V3HfCN3 (I4mm, #107)
functional: MACE-MPA-0 (machine-learned potential)
bulk modulus K: 253 GPa

GaAl3As2PSb (Pm, #6)
functional: MACE-MPA-0 (machine-learned potential)
shear modulus (VRH average): 32.07 GPa
E_VRH: 83.52 GPa
highest Gamma-point phonon wavenumber of the calculated cell: 380.8 cm-1
mixing energy relative to GaAl3As3Sb and GaAl3P3Sb in the Amm2 structure: 1.816 meV atom⁻¹
Poisson's ratio from the Hill-averaged bulk and shear moduli: 0.302
Vickers hardness (empirical model): 4.842 GPa

In4PSb3 (P3m1)
functional: PBEsol
θD from elastic constants: 204.3 K

Ti3WAl2 (P4/mmm, #123)
functional: r2SCAN
DOS within ~0.2 eV of EF: 0.592 states/eV per atom
ħω_p (directional average): 2.796 eV
intraband plasma frequency ωp (E ∥ ab): 3.245 eV
Drude plasma energy ħω_p along the c axis: 1.542 eV
orientationally averaged ρλ figure of merit: 18.88 10⁻¹⁶ Ω m²
resistivity–mean free path product in the basal plane: 14.74 10⁻¹⁶ Ω m²

Sc6Ru2LiAg3 (I4mm, #107)
functional: r2SCAN
cell volume per atom: 18.7 Å3/atom

AgCu2SbTe4 (I-42m, #121), -0.75% biaxial strain in the (110) plane
functional: r2SCAN
length of lattice vector a: 6.217 Å
c: 12.13 Å
theoretical density: 6.144 g/cc
mean NN distance: 2.617 Å
shortest Te nearest-neighbour distance: 2.557 Å
longest Te–X distance (X = first-shell neighbor): 2.816 Å

BaSnO3 (C2/m, #12)
functional: GW (G₀W₀@r2SCAN)
calculated smallest direct gap: 4.136 eV
observed: BaSnO3 (cubic perovskite, Pm-3m): smallest direct gap 3.1 eV (single crystal, optical transmission)

ordered Sn0.25Ge0.75Pb2 (P3m1, #156)
functional: PBEsol
DOS within ~0.4 eV of EF: 0.262 states/eV per atom
shear modulus (VRH average): 12.37 GPa
E_VRH: 33.28 GPa
C11: 53.05 GPa
C12: 24.00 GPa
C13: 28.45 GPa

BaZrF6 (Cmme, #67)
functional: r2SCAN+D3(BJ)
cell volume per atom: 14.8 Å3/atom
observed: volume 15.02 Å³/atom (293 K, diffraction)

Sc4Al2CN (P-3m1, #164)
functional: mBEEF
DOS within ~0.2 eV of EF: 0.411 states/eV per atom

ordered Ti0.5Zr0.5 (P21/m, #11), on the lattice of TiTa
functional: HSE06
remark: doubtful
mean Fermi speed: 2.910 10⁵ m/s

CdLa3Y2 (P4/mmm, #123)
functional: r2SCAN
E_f: -0.09 eV/atom

Li2Ga2Se3Te (C2, #5), -2% biaxial strain in the (010) plane
functional: r2SCAN
cell volume per atom: 24.4 Å3/atom

Li2SnS3 (Imm2)
functional: LDA
conduction-band effective mass: 0.31 m_e

L12 ZrAl3 (Pm-3m, #221)
functional: PBEsol
remark: without LO-TO splitting
highest Γ-point phonon frequency: 329 cm-1

CuHg2AlSe4 (I-42m)
functional: r2SCAN+SOC
E_f: -0.51 eV/atom

ScInSe2 (P63/mmc, #194), -2% biaxial strain in the (0001) plane
functional: HSE06
calculated smallest direct gap: 1.886 eV
strain energy per atom: 5.891 meV atom⁻¹
average in-plane normal stress (+ tensile, − compressive): -1.910 GPa

ScZrSn (I4mm, #107)
functional: PET-OMat-S (machine-learned potential)
cell volume per atom: 22.7 Å3/atom

RuPdO2 (R-3m, #166)
functional: vdW-DF3-opt1
cell volume per atom: 11.3 Å3/atom

Rb2ZrClI5 (I4mm, #107)
functional: r2SCAN
E_f: -1.68 eV/atom

Ti4GaSiN2 (P-6m2)
functional: PET-OMat-S (machine-learned potential)
shear modulus (VRH average): 102.0 GPa
E_VRH: 252.9 GPa
C11: 270.9 GPa
C12: 96.44 GPa
C13: 107.1 GPa
C33: 294.8 GPa

LaSc2H3At6 (Cm, #8), on the lattice of LaSc2F3At6
functional: BEEF-vdW
calculated smallest direct gap: 2.121 eV

SrAgIn (Imm2, #44), -2.25% biaxial strain in the (001) plane
functional: HSE06
calculated VBM–CBM gap: 0.00 eV

MoCo (Pmma, #51)
functional: RPA@r2SCAN
E_f: 0.10 eV/atom

Cd2Be2S3Se (Amm2, #38), at 10 GPa
functional: HSE06
calculated VBM–CBM gap: 2.77 eV

VIrNi (P63/mmc)
functional: HSE06
bulk modulus K: 296 GPa

V4SiS8 (F-43m, #216), on the lattice of V4SiSe8
functional: rMS-RPBEl
total magnetic moment per atom: 0.31 μB/atom

Nb2MoZn (P4/mmm, #123), -2.25% uniaxial strain along [110]
functional: r2SCAN
remark: without LO-TO splitting
highest Γ-point phonon frequency: 254 cm-1

Hf2TaSn (Ama2, #40)
functional: r2SCAN+D3(BJ)+SOC
cell volume per atom: 20.2 Å3/atom

ordered InSe0.5S0.5 (P2/m, #10)
functional: LDA
remark: doubtful: it relaxed to a cell whose proportions differ from the given one's by over 8%
calculated smallest direct gap: 1.176 eV

CsKLa2O4 (P-6m2, #187)
functional: MS-PBEl
calculated smallest direct gap: 3.528 eV

GeIn2Te4 (R3m, #160)
functional: rVV10
remark: without LO-TO splitting
highest Γ-point phonon frequency: 175 cm-1